Computed values

DFT (LDA) run on MoSSe in P3m1 finished: calculated E_gap = 0.24 eV [lab value: MoSSe (P3m1): optical gap = 1.68 eV (film, 1 layer, photoluminescence)]
SCAN run on hexagonal MoN2Nb in P-6m2, no. 187, [0001]–[1-100] shear strain: +6.75% finished: calculated E_gap = 0.00 eV
DFT-r2SCAN run on monoclinic HfN2Zr in C2/m, no. 12, C2/m configuration finished: calculated E_gap = 0.00 eV
DFT-PBEsol run on tetragonal HfO6Pb2Sn in P4/mmm, no. 123, under 2.5 GPa finished: calculated E_gap = 2.45 eV